Formula & Space group & System & observed & Method & Remark & Result \\
\hline
rhombohedral BaLa2Ir & R3m & - & - & hybrid DFT (HSE06) & - & formation energy from the elements -0.5 eV/atom \\
tetragonal NbHfCN & I-4m2 & - & - & MACE-MPA-0 (machine-learned potential) & - & formation energy from the elements -1.2 eV/atom \\
tetragonal HfV3P2 & I4mm & (110) plane strained biaxially by +0.75% & - & MS-B86bl & - & atomic volume 14 Å3/atom \\
monoclinic Sb2SO6 & C2/c & - & - & PBE0-1/3 & - & calculated Eg^dir 5.891 eV \\
rhombohedral RbBrF6 & R-3m & (10-10) plane strained biaxially by +1.5% & - & AM05 & - & calculated band gap Eg 4.2 eV \\
monoclinic LiH3S2 & C2/m & - & - & DFT (r2SCAN) & doubtful & hole effective mass (harmonic mean over directions) 1.409 m_e \\
monoclinic NiPtPd8Bi2 & C2/m & - & - & PET-MAD-S 1.6 (machine-learned potential) & - & atomic volume 16 Å3/atom \\
trigonal TaNbN & P-3m1 & - & - & DFT (PBEsol) & - & atomic volume 13 Å3/atom \\
monoclinic Sc2SiGeO7 & Cm & (001) plane strained biaxially by -0.75% & - & DFT (PBEsol) & - & atomic volume 12 Å3/atom \\
rhombohedral CdHg2ZnS4 & R3m & - & - & PBEsol+D3(BJ) & - & atomic volume 23 Å3/atom \\
hexagonal CsKPdGe2 & P-6m2 & (10-10) plane strained biaxially by +2% & - & B3LYP & - & atomic volume 47 Å3/atom \\
tetragonal Ca2AuPd & P4/mmm & - & - & DFT (PBEsol) & - & θD^el 227.8 K \\
rhombohedral Ta2Ti3Ge & R-3m & - & - & DFT (PBEsol) & - & lowest Γ-point phonon frequency excluding acoustic modes (imaginary reported as negative) 46.78 cm⁻¹ \\
orthorhombic PNSe & I2_12_12_1 & - & - & TASK & doubtful & CBM effective mass 0.78 m_e \\
trigonal RbCdAsF6 & P312 & - & - & SevenNet-0 (machine-learned potential) & - & lowest Γ-point phonon frequency excluding acoustic modes (imaginary reported as negative) -152.8 cm⁻¹ \\
HfPt & Pmma & - & HfPt (Pm-3m): volume = 16.85 Å³/atom (diffraction) & HISS & - & atomic volume 18 Å3/atom \\
tetragonal Ba2Ag & I4/mmm & - & - & DFT (PBEsol) & without LO-TO splitting & highest Γ-point phonon frequency 93 cm⁻¹ \\
rhombohedral ordered Cs0.5K0.5Br & R-3m & pressurized to 3 GPa & - & DFT (LDA) & - & calculated band gap Eg 4.6 eV \\
tetragonal CuGaI4 & I-4 & pressurized to 1.5 GPa & CuGaI4 (I-4) at ambient pressure: volume = 35.91 Å³/atom (diffraction) & CHGNet 0.3.0+D3(BJ) (machine-learned potential) & - & atomic volume 32 Å3/atom \\
MoNiSi2 & Cm & - & - & DFT (r2SCAN) & - & atomic volume 13 Å3/atom \\
tetragonal P2O2Se & I4/mmm & - & - & MS2 & - & calculated band gap Eg 0.0 eV \\
cubic Pb2AlNbO6 & Fm-3m & - & - & DFT (PBEsol) & - & highest phonon frequency at q = 0 for the cell used in the calculation 805.9 cm⁻¹; νH 0.280; longitudinal acoustic velocity (polycrystalline average) 5.982 km/s; transverse sound velocity vt of the polycrystalline aggregate 3.305 km/s; θD^el 479.4 K \\
InGa3Al4N8 & P3m1 & - & - & DFT (r2SCAN) & - & lattice parameter a 3.182 Å; unit-cell parameter c 20.77 Å; crystal density 4.961 g/cc; average distance from each atom to its closest neighbor 1.917 Å \\
rhombohedral LiK2BiI6 & R3 & - & - & DFT (PBEsol) & - & static dielectric constant κ 16 \\